First-principles data

crystal & symmetry & case & functional & remark & calculated min. direct gap [eV] & experimental value \\
\hline
trigonal ordered CrW0.5Mo0.5S4 & P3m1 & - & DFT (LDA) & doubtful & 0.608 & - \\
H3OBr & - & 2D slab & WC & - & 6.592 & - \\
orthorhombic ordered Sn0.75Ge0.25O2 & Immm & +1.5% biaxial strain in the (100) plane & HSE06@PBE & - & 2.643 & - \\
YCuTe2 & P3m1 & -1.2% biaxial strain in the (10-10) plane & PBE0 & - & 2.601 & - \\
monoclinic ordered Cd0.75Hg0.25Se & Pm & - & DFT-PBE & doubtful: the gap is so narrow that the bands may be crossed or inverted & 0.099 & - \\
PbSiP2 & R3m & +1.6% biaxial strain in the (0001) plane, other dimensions held & DFT-HSE06 & - & 1.462 & - \\
zinc-blende cadmium(II) sulfide & F-43m & - & DFT-HSE06 & - & 1.889 & band gap 2.41 eV (cubic) \\
rutile-type silicon dioxide & - & - & PBE0@PBE & - & 8.258 & optical gap 8.75 eV (single crystal, 290 K, optical absorption threshold) \\
SiC & P63mc & +1.6% biaxial strain in the (0001) plane, other dimensions held & DFT-PBEsol & - & 2.951 & unstrained SiC (3C, F-43m): smallest direct gap 6.0 eV (298 K) \\
SnSi2C3 & P3m1 & -2% biaxial strain in the (0001) plane & PBEsol0 & - & 3.307 & - \\
cubic K3PBr6 & Fm-3m & - & vdW-DF-cx & - & 2.559 & - \\
wurtzite MgO & P63mc & - & GW (G₀W₀@PBE) & - & 5.610 & MgO (cubic, Fm-3m): band gap 7.5 eV \\